PBE0 gives Al7 In1 Lu7 O24 Y1 in P1̄ a calculated band gap Eg of 6.64 eV.

a Pourbaix diagram (r2SCAN, with tabulated energies of ions and oxides) gives Cr2B in I4/mcm (pH: 7) a thermodynamic driving force for aqueous decomposition at pH 7 and a potential of 0.6 V of 3.79 eV/atom, a dissolved plus gaseous atom fraction on an O- and H-free basis (pH = 7, E = 0.6 V) of 33 % and a volume ratio of oxygen-containing solid products to the parent phase at pH 7 and 0.6 V of 1.7.

r2SCAN predicts that a (111) slab of P2 Zr1 in Pnma has a workfunction of 4.27 eV.

RPBE predicts that a (001) slab of Be2 Ni3 in P4/mmm has an energy of hydrogen adsorption with the revised Perdew–Burke–Ernzerhof (RPBE) functional of -0.46 eV, an OH adsorption energy using the revised PBE functional of Hammer, Hansen and Nørskov of -0.16 eV and a relative adsorption energy Ead(H) − Ead(OH) at the RPBE level of -0.30 eV.

r2SCAN predicts that B1 Be1 S7 Y3 in P6₃ has a bulk modulus B0 of 60 GPa.

r2SCAN+rVV10 predicts that S4 Te2 Ti3 in P3̄m1 has a density of 4.50 g/cm³, an energy relative to the most stable decomposition products of 74 meV per atom, a cohesive energy (E_coh) of 4.82 eV/atom and a density of states at the Fermi level of 0.31 per eV per atom.

PBEsol gives a (001) slab of B2 C2 Mg1 in Cmce (remark: may be polar) a surface energy γ of 1.54 J/m².

r2SCAN gives Ca4Si3B18 in I-4m2 (element: Si) a surface energy for the energetically favored orientation and termination of 0.32 J/m², a work function Φ for the most stable facet and termination of 1.62 eV and a Si fraction of the lowest-energy surface in top view of 47 %.